RbCu2VS4 (Ama2), +6.75% shear strain between [100] and [010] | HSE06 (remark: without LO-TO splitting) | ω_max(Γ) 496 1/cm
ordered In₀.₂Al₀.₈P (R3m, rhombohedral), at 4.5 GPa | PBEsol (remark: without LO-TO splitting) | ω_max(Γ) 490 1/cm
CoPS (Pmn2₁, orthorhombic), +1% uniaxial strain along [100] | HSE06 (remark: without LO-TO splitting) | ω_max(Γ) 503 1/cm
B3 MgSe, +1.2% biaxial strain in the (001) plane | r2SCAN (remark: without LO-TO splitting) | ω_max(Γ) 273 1/cm
Cd4Hg2S4TeSe (P1), +1.5% biaxial strain in the (001) plane | PBEsol (remark: without LO-TO splitting) | ω_max(Γ) 276 1/cm
Zr₄AlGe (I422, tetragonal) | PET-OMAD-S (machine-learned potential) (remark: without LO-TO splitting) | ω_max(Γ) 310 1/cm
Ga₅Al₂P₃Sb₄ (R3m, rhombohedral), at 1.5 GPa | PBEsol (remark: without LO-TO splitting) | ω_max(Γ) 442 1/cm
Ba₂Ta₂O₇ (Imma, orthorhombic), +1.2% shear strain between [001] and [010] | r2SCAN (remark: without LO-TO splitting) | ω_max(Γ) 850 1/cm
tungstenite (WS₂) (P6₃/mmc, hexagonal), +2.25% shear strain between [11-20] and [0001] | rev-vdW-DF2 (remark: without LO-TO splitting) | ω_max(Γ) 432 1/cm [expt.: WS2 (P63/mmc): highest zone-centre phonon 438 cm⁻¹ (at 300 K, by infrared reflectance, on a pressed pellet)]
RbBrF₂ (P6₃/mmc, hexagonal), -1% biaxial strain in the (0001) plane | HISS (remark: without LO-TO splitting) | ω_max(Γ) 522 1/cm
Li2SrTiO4 (I-42m) | PBEsol+D3(BJ) (remark: without LO-TO splitting) | ω_max(Γ) 720 1/cm
B2 IrAl (Pm3̄m, cubic) | PBEsol (remark: without LO-TO splitting) | ω_max(Γ) 292 1/cm
Mg₂Ti₂Pd (I4/mmm, tetragonal) | PBEsol (remark: without LO-TO splitting) | ω_max(Γ) 258 1/cm
CrFeCoPb (F4̄3m, cubic) | PET-OMat-S (machine-learned potential) (remark: without LO-TO splitting) | ω_max(Γ) 214 1/cm
MnPd₂Cu (Fm3̄m, cubic) | MACE-MPA-0 (machine-learned potential) (remark: without LO-TO splitting) | ω_max(Γ) 195 1/cm
ZnGeO₃ (P1̄, triclinic) | r2SCAN (remark: without LO-TO splitting) | ω_max(Γ) 808 1/cm
AgAuIn2Bi2 (F222) | r2SCAN (remark: without LO-TO splitting) | ω_max(Γ) 148 1/cm
TiMoS4 (R3m) | rVV10 (remark: without LO-TO splitting) | ω_max(Γ) 423 1/cm
GeC (R3̄m, rhombohedral), -1% biaxial strain in the (0001) plane | r2SCAN (remark: without LO-TO splitting) | ω_max(Γ) 940 1/cm
Cs2RbSbF6 (Fm-3m) | HSE12s+SOC (remark: without LO-TO splitting) | ω_max(Γ) 466 1/cm
AuFeI4 (I-4), on the lattice of AgFeI4 | MACE-MPA-0 (machine-learned potential) (remark: without LO-TO splitting) | ω_max(Γ) 195 1/cm
Sc₂S₂Te (Immm, orthorhombic), +4.5% biaxial strain in the (100) plane | PBEsol (remark: without LO-TO splitting) | ω_max(Γ) 294 1/cm
Na₃ReO₄ (I4̄2m, tetragonal) | PBEsol (remark: without LO-TO splitting) | ω_max(Γ) 857 1/cm
B₂PAs (Pmc2₁, orthorhombic), +1.2% biaxial strain in the (001) plane | HSE06 (remark: without LO-TO splitting) | ω_max(Γ) 782 1/cm